Computed values

| compound | space group | case | theory | remark | result | experimental value |
|---|---|---|---|---|---|---|
| theta-aluminum(III) oxide(0 0 1) | - | 21.9 Å slab | PBEsol | - | average nearest-neighbor distance ⟨d_NN⟩ 1.786 Å; film thickness measured between the outermost atomic centers 20.91 Å; minimum atomic pair distance r_min 1.715 Å | - |
| ThSiO4 | I41/amd | neutral Th vacancy, 36-atom cell | rev-vdW-DF2 | - | net magnetic moment of the simulation cell (spin only) 1.953 μB; largest on-site spin moment 0.305 μB | - |
| NbWC | P4/nmm | Ta atom occupying a Nb lattice site (TaNb), sublattice concentration 1/8 | PBEsol | - | mean density of states in a window of roughly ±0.4 eV centred on E_F 0.494 states/eV per atom | - |
| B1 aluminium nitride(1 1 0) | - | 5.7 Å slab | PBE+D4 | - | VBM depth below vacuum 4.60 eV | AlN (P63mc): ionisation energy 9.5 eV (air-exposed epitaxial film, unchanged after sputter and anneal, synchrotron ARUPS) |
| W2MoS6 | Cm | sheet, 2L | HSE06@PBE | doubtful | EA 3.66 eV | - |
| 1T-HfSe2 | P-3m1 | - | PBEsol | - | computed E_gap (HOMO-LUMO) 0.195 eV | - |
| PdRu | C2/m | - | PBEsol | - | density 12.37 g/cc; average nearest-neighbor distance ⟨d_NN⟩ 2.611 Å; unit cell dimension a 9.841 Å; lattice parameter b 2.710 Å; unit cell dimension c 4.712 Å; conventional-cell β 117.6 degrees | - |
| half-Heusler MnPtSb(1 1 0) | - | 10.9 Å slab | PBE | doubtful: it includes the strain energy of another functional's geometry | specific surface energy 0.99 J/m² | - |
| GST-124 (GeSb2Te4) | R-3m | Ga atom occupying a Ge lattice site (GaGe), sublattice concentration 1/4 | PBEsol | - | mean density of states in a window of roughly ±0.4 eV centred on E_F 0.473 states/eV per atom | - |
| CdO | F-43m | - | WC | - | V/N 16.3 Å³ per atom | CdO (Fm-3m): volume 12.94 Å³/atom (diffraction) |
| MoIr | R-3m | neutral H interstitial defect (H_i), supercell of 32 atoms | PBEsol | - | mean density of states in a window of roughly ±0.4 eV centred on E_F 0.803 states/eV per atom | - |
| PtSn4(0 0 1) | Ccce | 6.4 Å slab | PBEsol | - | average nearest-neighbor distance ⟨d_NN⟩ 2.644 Å; film thickness measured between the outermost atomic centers 5.055 Å; minimum atomic pair distance r_min 2.618 Å | - |
| tetragonal yttrium dicarbide | - | Ca atom occupying an Y lattice site (CaY), sublattice concentration 1/8 | PBEsol | - | mean density of states in a window of roughly ±0.4 eV centred on E_F 0.239 states/eV per atom | - |
| SnPtS4 | P2/m | sheet, 2L | PBE+D3(BJ) | - | cleavage energy E_cl 0.44 J/m² | - |
| HfZr2TiSi4 | Pm | - | PET-OMAD-S (machine-learned potential) | - | bulk modulus B_0 141 GPa | - |
| cadmium(II) selenide (CdSe) | Fm-3m | neutral vacant Cd site (VCd), supercell of 32 atoms | PBE | doubtful | mean density of states in a window of roughly ±0.4 eV centred on E_F 0.346 states/eV per atom | - |
| Mo6GaAl | Pm-3 | - | PBEsol | - | unit cell dimension a 4.918 Å | - |
| Mo2CuNiAl8 | P4/mmm | - | SevenNet-l3i5 (machine-learned potential) | - | formation enthalpy -0.24 eV/atom | - |
| θ-Al2Cu | I4/mcm | Ga substituting for Al, 1 in 16 | LDA | - | mean density of states in a window of roughly ±0.4 eV centred on E_F 0.349 states/eV per atom | - |
| Zn2HfSnO6 | R3 | - | HSE06 | - | computed widest DOS gap near the Fermi level E_F 4.252 eV; computed E_gap (HOMO-LUMO) 4.252 eV | - |
| ferroelectric orthorhombic hafnium(IV) oxide(1 0 0) | - | 5.3 Å slab | HSE03 | - | VBM depth below vacuum 8.22 eV | - |
| zinc-blende SiGe | F-43m | - | PBEsol | - | V/N 21.4 Å³ per atom | - |
| beta-iron monoboride(0 0 1) | - | 4.0 Å slab | LDA | doubtful: it includes the strain energy of another functional's geometry | specific surface energy 3.61 J/m² | - |
| GeSn3O8 | Immm | - | MACE-MPA-0 (machine-learned potential) | - | V/N 11.8 Å³ per atom | - |